Simulation summary

When MgGeN2 (Pna21) is measured, the band gap is 4.28 eV (film, optical transmittance). wurtzite-derived MgGeN<sub>2</sub> was studied in r2SCAN50, where its calculated largest spacing between adjacent energy levels near the Fermi level equals 7.066 eV and its calculated energy separation between the highest filled and lowest empty states equals 7.066 eV.
The (110) surface of CrAs2 in Cmc21 (8.8 Å film) was studied in rMS-RPBEl, where its largest single-site spin moment (m<sub>max</sub>) equals 3.261 μB.